Simulation summary

| Formula | Symmetry | System | observed | Theory | Remark | Result |
|---|---|---|---|---|---|---|
| La2Pd4As3Sb | P-4m2, tetragonal | - | - | PET-OMat-S (machine-learned potential) | - | elastic constant C44 32.68 GPa; Poisson's ratio (Hill average) 0.383; longitudinal speed of sound in a polycrystal 4.020 km/s; transverse speed of sound in a polycrystal 1.752 km/s; elastic Debye temperature 214.3 K |
| Hf2MoSiC4 | P3m1, trigonal | P3m1 configuration, 30% heteroatomic pairs | - | PET-MAD-S 1.6 (machine-learned potential) | - | elastic constant C44 57.35 GPa; highest zone-centre vibration of the computed cell 779.1 cm⁻¹; energy relative to the P3m1 order with 40% unlike pairs -1.409 meV/atom; Poisson's ratio (Hill average) 0.317; longitudinal speed of sound in a polycrystal 5.745 km/s; transverse speed of sound in a polycrystal 2.973 km/s |
| Cs3RbK2P2 | P3m1, trigonal | - | - | PET-MAD-S 1.6 (machine-learned potential) | - | elastic constant C44 6.66 GPa; Poisson's ratio (Hill average) 0.293; longitudinal speed of sound in a polycrystal 2.695 km/s; transverse speed of sound in a polycrystal 1.458 km/s; elastic Debye temperature 140.3 K |
| SrAg2F8 | I422, tetragonal | - | - | PET-MAD-S 1.6 (machine-learned potential) | - | elastic constant C44 10.13 GPa; Poisson's ratio (Hill average) 0.349; longitudinal speed of sound in a polycrystal 3.255 km/s; transverse speed of sound in a polycrystal 1.566 km/s; elastic Debye temperature 208.0 K |
| Sc2Pd3ZnSi4 | P-4m2, tetragonal | same cell size and shape as Y2Pd3ZnSi4 | - | MACE-MPA-0 (machine-learned potential) | - | elastic constant C44 19.88 GPa; Poisson's ratio (Hill average) 0.407; longitudinal speed of sound in a polycrystal 4.593 km/s; transverse speed of sound in a polycrystal 1.815 km/s; elastic Debye temperature 236.3 K |
| Nb3Ti2Mo2 | R-3m, rhombohedral | - | - | PET-OMAD-S (machine-learned potential) | - | elastic constant C44 37.78 GPa; Poisson's ratio (Hill average) 0.409; longitudinal speed of sound in a polycrystal 4.854 km/s; transverse speed of sound in a polycrystal 1.907 km/s; elastic Debye temperature 253.3 K |
| Al3PAs2 | P-3m1, trigonal | - | - | PET-OMat-S (machine-learned potential) | - | elastic constant C44 53.58 GPa; Poisson's ratio (Hill average) 0.282; longitudinal speed of sound in a polycrystal 6.071 km/s; transverse speed of sound in a polycrystal 3.347 km/s; elastic Debye temperature 425.1 K |
| Ca3RuFe2O9 | P4/mmm, tetragonal | - | - | SevenNet-0 (machine-learned potential) | - | elastic constant C44 22.77 GPa; Poisson's ratio (Hill average) 0.361; longitudinal speed of sound in a polycrystal 6.500 km/s; transverse speed of sound in a polycrystal 3.033 km/s; elastic Debye temperature 447.2 K |
| fcc copper | - | - | C44 = 75.46 GPa (fcc, 300 K, resonant ultrasound spectroscopy), Poisson's ratio = 0.33 (fcc, polycrystal), longitudinal speed of sound = 4700 m/s (mean value), transverse speed of sound = 2.325 km/s (polycrystal, 295 K), Debye temperature = 343 K (low-temperature value) | DFT-r2SCAN | - | elastic constant C44 90.55 GPa; Poisson's ratio (Hill average) 0.343; longitudinal speed of sound in a polycrystal 5.096 km/s; transverse speed of sound in a polycrystal 2.492 km/s; elastic Debye temperature 369.6 K |
| Pt2In3 | P-3m1, trigonal | - | - | PET-OMat-S (machine-learned potential) | - | elastic constant C44 42.66 GPa; Poisson's ratio (Hill average) 0.339; longitudinal speed of sound in a polycrystal 3.578 km/s; transverse speed of sound in a polycrystal 1.765 km/s; elastic Debye temperature 214.3 K |
| Sn2Ge3 | R3m, rhombohedral | - | - | PET-OMat-S (machine-learned potential) | - | elastic constant C44 25.89 GPa; Poisson's ratio (Hill average) 0.239; Vickers hardness (empirical estimate) 4.408 GPa; longitudinal speed of sound in a polycrystal 4.027 km/s; transverse speed of sound in a polycrystal 2.359 km/s; elastic Debye temperature 254.0 K |
| Mg2NiO3 | P-3m1 | - | - | SevenNet-l3i5 (machine-learned potential) | - | elastic constant C44 94.85 GPa; Poisson's ratio (Hill average) 0.249; longitudinal speed of sound in a polycrystal 8.039 km/s; transverse speed of sound in a polycrystal 4.648 km/s; elastic Debye temperature 726.1 K |
| CdHg2ZnTe4 | I-4, tetragonal | - | - | MACE-MPA-0 (machine-learned potential) | - | elastic constant C44 21.22 GPa; Poisson's ratio (Hill average) 0.322; longitudinal speed of sound in a polycrystal 2.944 km/s; transverse speed of sound in a polycrystal 1.508 km/s; elastic Debye temperature 153.8 K |
| TiTa2Al2 | P4/mbm, tetragonal | same cell size and shape as TiMo2Al2 | - | SevenNet-l3i5 (machine-learned potential) | doubtful: it relaxed to a cell whose proportions differ from the given one's by over 8% | elastic constant C44 145.3 GPa; Poisson's ratio (Hill average) 0.335; longitudinal speed of sound in a polycrystal 5.504 km/s; transverse speed of sound in a polycrystal 2.744 km/s; elastic Debye temperature 368.3 K |
| Zn2SnSiP4 | I-4 | - | - | PET-OMat-S (machine-learned potential) | - | elastic constant C44 61.75 GPa; Poisson's ratio (Hill average) 0.235; longitudinal speed of sound in a polycrystal 5.859 km/s; transverse speed of sound in a polycrystal 3.447 km/s; elastic Debye temperature 410.9 K |
| ScPd6In2 | P-62m | - | - | PET-MAD-S 1.6 (machine-learned potential) | - | elastic constant C44 31.97 GPa; Poisson's ratio (Hill average) 0.368; longitudinal speed of sound in a polycrystal 4.038 km/s; transverse speed of sound in a polycrystal 1.846 km/s; elastic Debye temperature 242.1 K |
| RhPt5Cu4 | P4/mmm, tetragonal | - | - | PET-OMat-S (machine-learned potential) | - | elastic constant C44 84.54 GPa; Poisson's ratio (Hill average) 0.341; longitudinal speed of sound in a polycrystal 4.252 km/s; transverse speed of sound in a polycrystal 2.086 km/s; elastic Debye temperature 289.3 K |
| Cd3Hg3Se5Te | P3m1, trigonal | - | - | MACE-MPA-0 (machine-learned potential) | - | elastic constant C44 11.66 GPa; Poisson's ratio (Hill average) 0.345; longitudinal speed of sound in a polycrystal 2.964 km/s; transverse speed of sound in a polycrystal 1.441 km/s; elastic Debye temperature 152.3 K |
| TiCo4Ge3 | I4/mmm, tetragonal | - | - | PET-OMat-S (machine-learned potential) | - | elastic constant C44 49.16 GPa; Poisson's ratio (Hill average) 0.386; longitudinal speed of sound in a polycrystal 5.007 km/s; transverse speed of sound in a polycrystal 2.156 km/s; elastic Debye temperature 313.0 K |
| Sr2TeI2 | R-3m | - | - | SevenNet-0+D3(BJ) (machine-learned potential) | - | elastic constant C44 6.94 GPa; Poisson's ratio (Hill average) 0.298 |
| RbTlSc2S4 | P-6m2, hexagonal | - | - | SevenNet-0 (machine-learned potential) | - | elastic constant C44 18.09 GPa; Poisson's ratio (Hill average) 0.295; longitudinal speed of sound in a polycrystal 4.176 km/s; transverse speed of sound in a polycrystal 2.252 km/s; elastic Debye temperature 258.6 K |
| BaRh3Cu2 | P6/mmm | - | - | MACE-MPA-0 (machine-learned potential) | - | elastic constant C44 57.07 GPa; Poisson's ratio (Hill average) 0.304; longitudinal speed of sound in a polycrystal 4.491 km/s; transverse speed of sound in a polycrystal 2.384 km/s; elastic Debye temperature 301.8 K |
| Cr3Te4 | R-3, rhombohedral | - | - | PET-OMat-S (machine-learned potential) | - | elastic constant C44 24.77 GPa; Poisson's ratio (Hill average) 0.308; longitudinal speed of sound in a polycrystal 3.020 km/s; transverse speed of sound in a polycrystal 1.589 km/s; elastic Debye temperature 186.4 K |
| beta-MoNi4 | - | - | - | SevenNet-0 (machine-learned potential) | - | elastic constant C44 90.53 GPa; Poisson's ratio (Hill average) 0.381; longitudinal speed of sound in a polycrystal 5.571 km/s; transverse speed of sound in a polycrystal 2.446 km/s; elastic Debye temperature 362.0 K |
| Al2PAs | R-3m, rhombohedral | - | - | GFN1-xTB (tight binding) | - | elastic constant C44 18.81 GPa; Poisson's ratio (Hill average) 0.316; Vickers hardness (empirical estimate) 3.416 GPa; longitudinal speed of sound in a polycrystal 5.395 km/s; transverse speed of sound in a polycrystal 2.799 km/s; elastic Debye temperature 328.1 K |
| Ir3Pb4 | R-3m | - | - | MACE-MPA-0 (machine-learned potential) | - | elastic constant C44 54.99 GPa; Poisson's ratio (Hill average) 0.354; longitudinal speed of sound in a polycrystal 3.344 km/s; transverse speed of sound in a polycrystal 1.589 km/s; elastic Debye temperature 187.2 K |
| RuGaCl6 | R-3, rhombohedral | - | - | DFT-r2SCAN | - | elastic constant C44 38.10 GPa; largest spin moment on one atom 0.754 μB; Poisson's ratio (Hill average) 0.229; longitudinal speed of sound in a polycrystal 4.728 km/s; transverse speed of sound in a polycrystal 2.803 km/s; elastic Debye temperature 335.8 K |
| La2Pd3CuSi4 | P-4m2, tetragonal | - | - | PET-OMAD-S (machine-learned potential) | - | elastic constant C44 54.55 GPa; Poisson's ratio (Hill average) 0.337; longitudinal speed of sound in a polycrystal 4.905 km/s; transverse speed of sound in a polycrystal 2.435 km/s; elastic Debye temperature 312.7 K |
| CdZn2Te3 | P3m1, trigonal | - | - | MACE-MPA-0 (machine-learned potential) | - | elastic constant C44 13.82 GPa; Poisson's ratio (Hill average) 0.323; longitudinal speed of sound in a polycrystal 3.408 km/s; transverse speed of sound in a polycrystal 1.742 km/s; elastic Debye temperature 182.9 K |
| Zr2MnIr2RhAl2 | P-4m2, tetragonal | - | - | MACE-MPA-0 (machine-learned potential) | - | elastic constant C44 95.91 GPa; Poisson's ratio (Hill average) 0.373; longitudinal speed of sound in a polycrystal 4.788 km/s; transverse speed of sound in a polycrystal 2.156 km/s; elastic Debye temperature 288.5 K |
| AgCuHgPbS4 | I-4 | - | - | PET-OMAD-S (machine-learned potential) | - | elastic constant C44 24.07 GPa; Poisson's ratio (Hill average) 0.379; longitudinal speed of sound in a polycrystal 3.579 km/s; transverse speed of sound in a polycrystal 1.581 km/s; elastic Debye temperature 186.6 K |
| LiNbO3-type magnesium metatitanate | R3c, rhombohedral | - | MgTiO3 (R-3): Debye temperature = 687 K (from elastic constants, from the density and sound velocities measured by Liebermann); MgTiO3 (ilmenite structure, R-3): longitudinal speed of sound = 8.38 km/s (polycrystal), transverse speed of sound = 4.49 km/s (polycrystal) | rigid-ion Morse (force field) | - | elastic constant C44 97.96 GPa; Poisson's ratio (Hill average) 0.274; longitudinal speed of sound in a polycrystal 9.266 km/s; transverse speed of sound in a polycrystal 5.170 km/s; elastic Debye temperature 788.1 K |